Within DFT-HSE06, TiSnSiGeO7 (No. 1) is found to have a calculated bandgap of 2.7 eV. Within DFT-HSE06, Zn2GeO4 (No. 74) is found to have a calculated bandgap of 3.0 eV. In experiments on Zn2GeO4 (R-3), the band gap is 4.4 eV (powder, diffuse reflectance). Within rVV10, ZrSn2S6 (R-3) is found to have a calculated bandgap of 0.2 eV. TiHfO4 (No. 119) was studied in DFT-HSE06, where its calculated bandgap equals 3.8 eV. Measurements on TiHfO4 (orthorhombic, Pbcn) find an optical gap of 3.42 eV (film, annealed, indirect allowed transition, XPS Hf:Ti 0.38:0.62, optical absorption). V3W2Al (P4/mmm) was studied in DFT (LDA), where its calculated bandgap equals 0.0 eV. Within DFT-HSE06, Ba2AgAuAs2 (P-6m2) is found to have a calculated bandgap of 0.0 eV. Within DFT (LDA), Li2CdThTe4 (P2/m) is found to have a calculated bandgap of 0.7 eV. LiAg2SbS4 (I-4) was studied in DFT-HSE06, where its calculated bandgap equals 2.0 eV. PtSnS2Se2 (No. 44) was studied in LDA (VWN), where its calculated bandgap equals 0.3 eV. Within DD-r2SCANH, BeRb2Cs2AsP (No. 160) is found to have a calculated bandgap of 2.1 eV. B2NP (No. 26) (-1.2% biaxial strain parallel to (100)) was studied in DFT-HSE06, where its calculated bandgap equals 1.8 eV. Al2Cu2NiRhTa2 (No. 115) (at the lattice parameters of Hf2RhNiCu2Al2) was studied in DFT-HSE06, where its calculated bandgap equals 0.0 eV. Within DFT-PBEsol, Ti3IrAgIn3 (P-6) is found to have a calculated bandgap of 0.0 eV. LaCd2Ca (No. 225) was studied in DFT-HSE06, where its calculated bandgap equals 0.0 eV. Within DFT-r2SCAN, Al2ScYN4 (No. 10) (+3.6% biaxial strain parallel to (001)) is found to have a calculated bandgap of 1.0 eV. Sr2Co2GaGe (P4mm) was studied in DFT-HSE06, where its calculated bandgap equals 0.0 eV. Tl2GeClBr3 (No. 71) was studied in DFT-PBEsol, where its calculated bandgap equals 0.9 eV. SrHSI (No. 186) was studied in MN15, where its calculated bandgap equals 5.7 eV. Hg6SeS5 (No. 1) was studied in evGW0@PBEsol, where its calculated bandgap equals 2.1 eV. Li2Na2HfTe4 (C222) was studied in evGW0@r2SCAN, where its calculated bandgap equals 4.9 eV. Within DFT-r2SCAN, KYSe2 (R3m) is found to have a calculated bandgap of 2.5 eV. Within DFT-r2SCAN, NbPO5 (No. 129) (+1.6% (100) biaxial strain, out-of-plane dimension fixed) is found to have a calculated bandgap of 3.7 eV. Within HISS, NbTiSi4 (C2/m) is found to have a calculated bandgap of 0.0 eV. GaInSSe (No. 186) ([1-100]–[0001] shear strain: +1.5%) was studied in DFT-r2SCAN, where its calculated bandgap equals 1.2 eV.